KAgO (I4/mmm, no. 139) was studied in r2SCAN meta-GGA, where its mean atomic volume equals 22.0 Å³/atom. Experimentally, it has a volume of 22.40 Å³/atom (diffraction).
Er(ClO4)3·H2O (P-1) was studied in r2SCAN meta-GGA, where its nearest-neighbour bond length d(H–O) equals 0.97 Å, its nearest-neighbour bond length d(Cl–O) equals 1.41 Å and its nearest-neighbour bond length d(Er–O) equals 2.26 Å.